First-principles data

## L21 Co2ZrAl
r2SCAN+DMFT at 600 K with a fixed double counting, paramagnetic, from the conductivity under 0.5 eV results
plasma energy ħω_p from σ1(ω) below 0.5 eV in dynamical mean-field theory: 3.44 eV

## NbMoB2 in Amm2
r²SCAN results
average volume per atom: 10.8 Å³ per atom

## Ho4GaS3 in Pm-3m
GGA-PBEsol results
ρ_calc: 8.20 g cm⁻³
energy relative to competing phases: -1 meV atom⁻¹
Fermi-level density of states: 0.24 per eV per atom

## La4SiO2 in R-3m
r2SCAN+rVV10 results
ρ_calc: 6.13 g cm⁻³
energy relative to competing phases: 245 meV atom⁻¹
cohesive energy per atom: 5.73 eV per atom
Fermi-level density of states: 0.41 per eV per atom

## Rb2SiAs2 in Ibam
derived from AMSET without the carriers' screening of phonons (r2SCAN's bands fitted to HSE06's, with spin-orbit coupling), and from the phonons' Boltzmann equation (r2SCAN) results
peak p-type ZT at 600 K with the lattice thermal conductivity scaled from 300 K: 0.217

## Cr4GaAlC2(10-12) in P-6m2
r²SCAN results
surface energy γ: 1.95 J m⁻²

## ScAlO3 in R3c
HSE06 results
computed direct gap Eg^dir: 6.80 eV

## Ba3SiO5 in I4/mcm
r²SCAN results
r2SCAN phonon thermal conductivity κph in the direction of best heat conduction at room temperature: 1.41 W/(m K)

## scheelite-type BaMoO4 in I41/a
B3LYP results
remark: without LO-TO splitting
highest phonon wavenumber at q = 0 (without LO–TO splitting): 913 cm^-1
lab value: highest zone-centre phonon 892 cm⁻¹ (spontaneous Raman)

## tetragonal SrSnO3
r²SCAN results
average volume per atom: 13.2 Å³ per atom
lab value: SrSnO3 (Pnma): volume 13.13 Å³/atom (diffraction)

## ZrSnO3 in R-3
r2SCAN+U+rVV10 results
average volume per atom: 17.2 Å³ per atom

## HfMoP in P4/nmm
r²SCAN results
shear modulus of elasticity: 82 GPa
Young's modulus E: 209 GPa

## SrIn5 in P6/mmm
anisotropic Eliashberg theory in r2SCAN results
Tc (anisotropic Eliashberg, r2SCAN): 4.8 K

## Cu8Ga in I4/mmm
r²SCAN results
computed bandgap energy: 0.00 eV

## InSbTe3 in R3m
r2SCAN+rVV10 results
energy separation to the next conduction band at the CBM: 1.22 eV
minimum splitting between the top two valence bands near the VBM: 0.55 eV
hole effective mass in the lightest direction: 0.49 m_0
effective hole mass mh* along the direction of largest mass: 0.91 m_0
absolute VBM offset between spin channels: 0.00 eV
separation ΔE between the top valence band and the next lower band at the hole band edge: 0.67 eV

## BaBS3 in P1
r²SCAN results
shear modulus of elasticity: 12 GPa
Young's modulus E: 32 GPa

## zinc-blende ZnPo(110)
r²SCAN results
surface energy γ: 0.24 J m⁻²

## BeAl2SiN4 in I-42m
r2SCAN+rVV10 results
computed EP at the smallest direct gap: 0.00 eV

## Zn2Ge2AsP3 in C2
r²SCAN results
average volume per atom: 20.5 Å³ per atom

## Mn5SiB2 in I4/mcm
r2SCAN, from the optical spectrum results
Drude plasma frequency: 2.65 eV

## TaI4(11-2) in C2/m
r2SCAN+rVV10 results
surface energy γ: 0.20 J m⁻²

## InSbS4 in P2/m
AMSET without the carriers' screening of phonons (r2SCAN's bands fitted to HSE06's, with spin-orbit coupling) results
AMSET-calculated electron mobility μe at 900 K: 11 cm² V⁻¹ s⁻¹
maximum n-type power factor at 900 K (AMSET): 9.8 μW/(cm K²)
Seebeck coefficient calculated with AMSET at 900 K and an electron concentration of 10¹⁹ cm⁻³: -422 μV K⁻¹
zT_max (n-type, 900 K, assumed κ_lat): 0.60
AMSET electron mobility along the second-best axis at 900 K: 10 cm² V⁻¹ s⁻¹
1/τ_POP (electrons, pure crystal, 900 K): 244.5 per ps

## Ca3ZnO4 in Cm
r²SCAN results
average volume per atom: 15.3 Å³ per atom

## PdCu5Ga2 in Pbam
r2SCAN, with independent particles results
imaginary refractive index k of the film at 365 nm: 2.22
n (film, λ = 365 nm): 1.55

## AgAl3As2Te2 in P-4m2
a model fitted to full electron-phonon transport (PBEsol, on bands fitted to HSE06's, with spin-orbit coupling) results
remark: not converged
optimised power factor S²σ for hole doping (directional mean, model calibrated on full matrix elements): 16 μW/(cm K²)

## B3 AlSb
r2SCAN+rVV10 results
fully quasi-harmonic mean linear thermal expansivity at room temperature computed with r2SCAN: 4.4 ppm/°C
proportion of the positive part of the thermal expansion coefficient α at room temperature cancelled by phonons with Grüneisen parameter γ < 0, from the r2SCAN functional: 29 %
largest principal value of the r²SCAN thermal expansion tensor at room temperature: 4.3 ppm/°C
minimum eigenvalue of the thermal expansion tensor at room temperature calculated with r2SCAN: 4.3 ppm/°C
minimum axial CTE at room temperature (r2SCAN+vdW): 4.3 ppm/°C
lab value: linear thermal expansion coefficient 3.7 10⁻⁶/K (zincblende, 300 K)

## Zr5O2N5 in C2/m
linear response in r2SCAN results
electron-phonon coupling constant λ: 0.41

## Ca2LaRuO6 in Pc
r2SCANh results
electronic band gap (r2SCANh hybrid meta-GGA): 2.42 eV
minimum direct gap minus fundamental gap from r2SCANh: 0.15 eV

## antimonselite (Sb2Se3)
HSE06+D3 results
HSE06 frequency of the most intense IR mode: 91 cm^-1
HSE06 IIR of the most intense line: 1039 km/mol per formula unit
ΣI_IR/V (all modes, HSE06): 23.89 km/mol per Å³
HSE06 IR intensity ratio I_max/ΣI: 34 %
highest Γ-point phonon frequency without LO–TO splitting (HSE06): 237 cm^-1
lab value: highest zone-centre phonon 213.3 cm⁻¹ (orthorhombic Pbnm, single crystal, Raman spectroscopy)

## CaMg2Bi2 in P-3m1
strained cells' levels (r2SCAN, without spin-orbit coupling) results
valence-band deformation potential: 3.4 eV

## Cd2Ta2O7 in Fd-3m
r²SCAN results
magnetic moment per atom: 0.00 μ_B/atom

## YB4 in P4/mbm
r²SCAN results
ρ(300 K) for 8 nm × 8 nm wire (r2SCAN, SOC-corrected where applicable): 33.2 uOhm cm
τ_Drude (300 K, r2SCAN, SOC-corrected where applicable): 24.0 fs
phonon contribution to the resistivity at 77 K from Ziman's formula with the r2SCAN functional and any spin-orbit coupling (SOC) correction: 1.56 uOhm cm
Drude plasma frequency from r2SCAN, SOC-corrected where applicable: 3.36 eV
r2SCAN phonon-limited temperature coefficient of resistivity α at room temperature with any correction for spin-orbit coupling: 0.482 % per K
resistivity anisotropy ρ_max/ρ_min: 1.91